DFT results

compound  space group  system  method  remark  result  experiment
RbYCr$_{2}$O$_{6}$  P4/mmm, #123  ferromagnetic (001) planes stacked antiferromagnetically  HSE06 hybrid DFT  -  net moment 0.0 μB per atom  -
HfTiIr2Si4  Pm  -2% biaxial strain in the (001) plane  DFT (PBEsol)  -  volume 14 Å³ per atom  -
ordered InGa$_{0.5}$Al$_{0.5}$O$_{3}$  R3, #146  biaxially strained by +2% in the (11-20) plane  SevenNet-l3i5 (machine-learned potential)  -  energy relative to the unstrained cell 7.851 meV/atom; mean in-plane stress, positive in tension 5.460 GPa  -
L10 IrMn  P4/mmm, #123  -  DFT (PBE)  -  lattice constant a 2.709 Å; lattice constant c 3.610 Å; density 15.48 g/cm³; mean distance to the nearest neighbour 2.632 Å; shortest distance from Mn to its first shell of neighbours 2.632 Å; longest distance from Mn to its first shell of neighbours 2.709 Å  a = 2.726, c = 3.643 Å (diffraction)
ordered AlAs$_{0.5}$Sb$_{0.5}$  R3m, #160  -  DFT (PBE)  -  mean electron mass 0.08 electron masses  -
BaCuTiO$_{4}$  I4mm, #107  -  MACE-MPA-0 (machine-learned potential)  without LO-TO splitting  top optical phonon 661 cm⁻¹  -
K2TaNbO6  P4/mmm  +4.5% shear strain between [110] and [001]  DFT (PBEsol)  doubtful  hole mass (harmonic mean over directions) 1.478 m_e  -
NaLiClBr  R3m  at 1 GPa  DFT (PBE)  -  lattice constant a 3.900 Å; lattice constant c 19.33 Å; density 2.842 g/cm³; mean distance to the nearest neighbour 2.708 Å; shortest distance from Na to its first shell of neighbours 2.786 Å; longest distance from Na to its first shell of neighbours 2.919 Å  -
Hf$_{6}$C$_{5}$  C2/m, #12  -  PET-OMAD-S (machine-learned potential)  -  bulk modulus 198 GPa  -
ordered Ta$_{0.5}$Nb$_{0.5}$As$_{0.25}$P$_{0.75}$  Pmm2, #25  +2.4% strain along [100], no Poisson relaxation  DFT (PBEsol)  -  energy relative to the unstrained cell 9.282 meV/atom; uniaxial stress, positive in tension 7.870 GPa  -
ordered Sb$_{2}$S$_{1.5}$Te$_{1.5}$  -  nanosheet, in-plane ε$_{xx}$ = ε$_{yy}$ = +2%  HSEsol  doubtful  ionization potential 6.4 eV  -
ordered FeS$_{0.5}$Se$_{0.5}$  P2$_{1}$/m, #11  uniaxial strain ∥ [100]: -1%  DFT (PBE)  -  volume 15 Å³ per atom  -
Lu$_{2}$Mn$_{2}$O$_{7}$  Fd-3m, #227  -  DFT (PBEsol)  -  Poisson's ratio (Hill average) 0.271; longitudinal speed of sound in a polycrystal 6.776 km/s; transverse speed of sound in a polycrystal 3.796 km/s; elastic Debye temperature 573.4 K  -
westerveldite (FeAs)  -  -  DFT (PBEsol)  -  largest spin moment on one atom 1.075 μB  ordered moment = 0.5 μB (MnP type, for Fe, double-helical spin order)
WHfO$_{4}$  P-6m2, #187  -  PBE+D3(BJ)  -  theoretical band gap 0.0 eV  -
MnFe$_{5}$  P-3m1, #164  biaxially strained by -0.75% in the (0001) plane  r2SCAN meta-GGA  -  density of states within about 0.2 eV of the Fermi level 0.484 states/eV per atom; spin polarisation near the Fermi level 18.86 %; largest spin moment on one atom 2.403 μB  -